Computed values

AgNbZr$_2$ (P4/mmm, tetragonal) by DFT (r2SCAN) (remark: metallic, and in good metals electrons carry most of the heat) → electronic thermal conductivity by Wiedemann Franz at 300 K (PBEsol) 19 W/(m K), bulk over shear modulus 3.48, longitudinal sound speed 4.46 km/s, transverse sound speed 2.03 km/s, mean sound speed 2.29 km/s, Debye temperature 250 K, minimum lattice thermal conductivity 0.64 W/(m K)
Sn$_5$Ba (P6/mmm, hexagonal) by DFT (r2SCAN) (remark: metallic, and in good metals electrons carry most of the heat) → electronic thermal conductivity by Wiedemann Franz at 300 K (PBEsol + spin-orbit coupling) 28 W/(m K), bulk over shear modulus 2.75, longitudinal sound speed 2.95 km/s, transverse sound speed 1.46 km/s, mean sound speed 1.64 km/s, Debye temperature 156 K, minimum lattice thermal conductivity 0.34 W/(m K); vs measured: Debye temperature = 182.5 K (hexagonal, AlB2-derived variant, single crystal, calorimetric, relaxation heat capacity)
B8 AlP by DFT (r2SCAN) (remark: metallic, and in good metals electrons carry most of the heat) → electronic thermal conductivity by Wiedemann Franz at 300 K 21 W/(m K), bulk over shear modulus 2.00, longitudinal sound speed 7.94 km/s, transverse sound speed 4.35 km/s, mean sound speed 4.85 km/s, Debye temperature 573 K, minimum lattice thermal conductivity 1.5 W/(m K); vs measured: AlP (F-43m): Debye temperature = 687 K (300 K)
SrMg2Zn2 (I4/mmm) by DFT (r2SCAN) (remark: metallic, and in good metals electrons carry most of the heat) → electronic thermal conductivity by Wiedemann Franz at 300 K 72 W/(m K), bulk over shear modulus 2.17, longitudinal sound speed 4.18 km/s, transverse sound speed 2.23 km/s, mean sound speed 2.50 km/s, Debye temperature 258 K, minimum lattice thermal conductivity 0.58 W/(m K)
Mg$_2$LaSi$_2$ (P4/mmm, tetragonal) by DFT (r2SCAN) (remark: metallic, and in good metals electrons carry most of the heat) → electronic thermal conductivity by Wiedemann Franz at 300 K 35 W/(m K), bulk over shear modulus 1.29, longitudinal sound speed 6.15 km/s, transverse sound speed 3.80 km/s, mean sound speed 4.19 km/s, Debye temperature 447 K, minimum lattice thermal conductivity 0.98 W/(m K)
BaCaCu2Si2 (P-3m1) by DFT (r2SCAN) (remark: metallic, and in good metals electrons carry most of the heat) → electronic thermal conductivity by Wiedemann Franz at 300 K 33 W/(m K), bulk over shear modulus 2.08, longitudinal sound speed 4.77 km/s, transverse sound speed 2.58 km/s, mean sound speed 2.88 km/s, Debye temperature 304 K, minimum lattice thermal conductivity 0.69 W/(m K)
DyNiIn2 (Cmcm) by DFT (r2SCAN) (remark: metallic, and in good metals electrons carry most of the heat) → electronic thermal conductivity by Wiedemann Franz at 300 K 31 W/(m K), bulk over shear modulus 1.97, longitudinal sound speed 4.08 km/s, transverse sound speed 2.24 km/s, mean sound speed 2.50 km/s, Debye temperature 272 K, minimum lattice thermal conductivity 0.64 W/(m K)
AlZnAu$_2$Ba (I$\bar{4}$m2, tetragonal) by DFT (r2SCAN) (remark: metallic, and in good metals electrons carry most of the heat) → electronic thermal conductivity by Wiedemann Franz at 300 K 22 W/(m K), bulk over shear modulus 3.95, longitudinal sound speed 2.96 km/s, transverse sound speed 1.29 km/s, mean sound speed 1.46 km/s, Debye temperature 152 K, minimum lattice thermal conductivity 0.38 W/(m K)